HSE06+D3 gives C₁₀H₁₄O₄Pt (P-1) ((001) biaxial strain, ε = -2.4%) a mean atomic volume of 9.0 Å3/atom. When unstrained C10H14O4Pt (P-1) is measured, the volume is 9.54 Å³/atom (200 K, diffraction).